Q: What does WC give for the (110) face of LiPd₂Sb (Fm3̄m) (film thickness 11.3 Å)?
A: The work function is 4.15 eV.

Task: estimate the PBEsol result for the (100) face of RhSi₃Th (I4mm) (film thickness 4.2 Å).
Answer: work function 4.43 eV

Task: estimate the PBE result for the (010) surface of InS (Pnnm) (16.0 Å film).
Answer: work function 4.43 eV

Q: What does PBEsol give for the (010) surface of Zr3TiN2 (Amm2) (11.5 Å film)?
A: The work function is 3.39 eV.

Task: estimate the BLYP result for the (110) surface of Ge (Ia-3) (9.8 Å film, hydrogen-capped) (remark: doubtful).
Answer: work function 4.12 eV

Q: What does PBEsol give for the (112̄0) face of CoNi₂Si₆ (P3̄m1) (film thickness 5.6 Å)?
A: The work function is 4.99 eV.

Q: What does PBEsol give for the (112̄0) face of CoPd (R3̄m) (film thickness 5.3 Å)?
A: The work function is 4.63 eV.

Q: What does PBEsol give for the (11-20) surface of PtCu2 (P-3m1) (5.4 Å film)?
A: The work function is 4.78 eV.

Q: What does PBEsol give for the (001) face of rutile O₂V (film thickness 4.2 Å)?
A: The work function is 4.78 eV.
When O2V (P21/c) is measured, the work function is 4.81 eV.

Q: What does PW91 give for the (100) face of rutile O₂W (film thickness 12.5 Å)?
A: The work function is 6.00 eV.
As measured, O2W (P21/c) has a work function of 4.95 eV.

Task: estimate the r²SCAN result for the (100) face of As₂Pd₂Sr (I4/mmm) (film thickness 4.4 Å) (remark: doubtful).
Answer: work function 3.77 eV

Task: estimate the r2SCAN+D3(BJ) result for the (111) surface of Au (Fm-3m) (9.4 Å film).
Answer: work function 5.18 eV
In the lab, it shows a work function of 5.3 eV (single crystal, (111) face).

Task: estimate the r2SCAN+D3(BJ)-ATM+SOC result for a two-dimensional (2D) nanosheet of NbS₄Sb (P2/m) (2 ML).
Answer: work function 5.66 eV

Task: estimate the PBE result for the (112̄0) face of Al₃Ni (R3̄m) (film thickness 7.2 Å).
Answer: work function 4.23 eV

Task: estimate the PBE result for a (111) slab of Ge₂Ru (approximately 14 Å thick, with Si on the outermost Ge sites).
Answer: work function 4.81 eV

Task: estimate the PBEsol result for the (100) surface of SrSnP (P4/nmm) (6.5 Å film).
Answer: work function 3.35 eV

Task: estimate the PBEsol result for the (110) face of NbO₄V (I4₁md) (film thickness 7.0 Å) (remark: doubtful).
Answer: work function 5.27 eV

Task: estimate the PBEsol result for the (010) face of Mo₂W₃ (Fmmm) (film thickness 6.7 Å).
Answer: work function 4.90 eV

Task: estimate the LDA+SOC result for a (010) slab of SiTi (approximately 8 Å thick, with Zr on the outermost Ti sites).
Answer: work function 3.60 eV

Task: estimate the PBEsol result for the (010) surface of PdSe2 (Pa-3) (9.4 Å film).
Answer: work function 4.99 eV
Experiment gives PdSe2 (puckered pentagonal layered, Pbca) a work function of 4.88 eV (film, 20 layers, Kelvin probe force microscopy).

Task: estimate the PBE result for the (112̄0) face of HNi₂ (R3̄m) (film thickness 3.8 Å).
Answer: work function 4.33 eV

Q: What does PW91 give for the (110) face of CaF2-type Al₂Pt (film thickness 12.6 Å)?
A: The work function is 4.53 eV.

Task: estimate the PBE result for the (112̄0) face of AlCNbTi (P6̄m2) (film thickness 7.6 Å).
Answer: work function 3.44 eV

Q: What does PBEsol give for the (010) face of MoNbW (Fmm2) (film thickness 11.3 Å)?
A: The work function is 4.66 eV.